Computed values

Task: estimate the HSE06+D3(BJ) result for BiSb5Te9 [P3m1, #156].
Answer: computed energy band gap 0.47 eV

Q: What does PBEsol+SOC give for LiNiI4 (lithium nickel iodide) [P2/m, #10]?
A: The computed energy band gap is 0.00 eV.

Q: What does M11 give for thortveitite-type manganese pyroarsenate (ferromagnetically ordered)?
A: The computed energy band gap is 9.17 eV.

Task: estimate the OFR2 result for intermetallic Co4Fe3Pd [P-6m2, #187].
Answer: computed energy band gap 0.00 eV

Q: What does HSE give for HfNi6Ge6 (hafnium nickel germanide) [P6/mmm, #191] (+0.75% biaxial strain parallel to (0001))?
A: The computed energy band gap is 0.00 eV.

Q: What does DD-RSH-CAM give for CdBi2S4 (cadmium bismuth sulfide) [R-3m, #166]?
A: The computed energy band gap is 1.69 eV.

Task: estimate the SCAN result for Sc2Hf5ZrN8 [I4/mmm].
Answer: computed energy band gap 0.00 eV

In the lab, CuNbN2 (R-3m) shows an optical gap of 1.3 eV (optical absorption onset).
Task: estimate the HSE result for delafossite CuNbN2.
Answer: computed energy band gap 1.28 eV

Task: estimate the r2SCAN0 result for PdNiF6 (palladium nickel fluoride) [R-3, #148] (parallel spin alignment).
Answer: computed energy band gap 3.79 eV

Task: estimate the HSE result for Ti5SnGa2O2 (titanium tin gallium oxide) [Amm2, #38].
Answer: computed energy band gap 0.00 eV

Task: estimate the GGA-PBEsol result for intermetallic Cr3Rh13 [Amm2, #38] (at a pressure of 16 GPa) (remark: doubtful).
Answer: computed energy band gap 0.00 eV

Q: What does r2SCANh give for Ti3SnO8 (titanium tin oxide) [P2, #3] (+1.5% uniaxial strain parallel to [100])?
A: The computed energy band gap is 3.72 eV.

Q: What does PBEsol+DMFT give for Mo3VS3Se5 [P3m1, #156]?
A: The computed energy band gap is 0.00 eV.

Q: What does rev-vdW-DF2 give for RbOsOBr4 [C2/m, #12]?
A: The computed energy band gap is 0.00 eV.

Q: What does AM05 give for CsPbGeO3F [P-6m2, #187]?
A: The computed energy band gap is 3.12 eV.

Q: What does r2SCAN+rVV10 give for C2H12Ga2N2 [P21/c, #14] (shear strain of +0.75% between the [001] and [010] directions)?
A: The computed energy band gap is 5.12 eV.

Q: What does r²SCAN give for Hf6Al2PN [C2/m] (on the lattice of Ti6Al2PN)?
A: The computed energy band gap is 0.00 eV.

In the lab, unstrained Ga2Se3 (β, Cc) shows a band gap of 1.96 eV (300 K, indirect, electroabsorption).
Task: estimate the GLLB-SC result for beta-Ga2Se3 [Cc] (+1% uniaxial strain along [010]).
Answer: computed energy band gap 2.27 eV

Q: What does GGA-PBEsol give for MoAl2SbO8 [Cmmm] (remark: not the ground state; doubtful: the gap is so narrow that the bands may be crossed or inverted)?
A: The computed energy band gap is 0.04 eV.

Q: What does HSE give for Mo2Pt2Se5Te3 [Pm] (on the lattice of Hf2Pt2Se5Te3)?
A: The computed energy band gap is 0.00 eV.

Q: What does PBEsol+DMFT give for intermetallic Co3CuAl4 [P2/m, #10] (+2.4% uniaxial strain parallel to [001])?
A: The computed energy band gap is 0.00 eV.

Experiment gives unstrained YPt2B2C (LuNi2B2C type, I4/mmm) a band gap of 0 eV (a metal, no gap).
Task: estimate the HSE result for yttrium platinum borocarbide (YPt2B2C) [I4/mmm, #139] (-2% uniaxial strain parallel to [001]).
Answer: computed energy band gap 0.00 eV

Q: What does DD-PBE0 give for Ca2MnS3 (calcium manganese sulfide) [P-3m1, #164] (at the lattice parameters of Ca2MgS3)?
A: The computed energy band gap is 2.20 eV.

Task: estimate the HSE06+D3 result for C2H9N4O4As [Cc, #9].
Answer: computed energy band gap 6.52 eV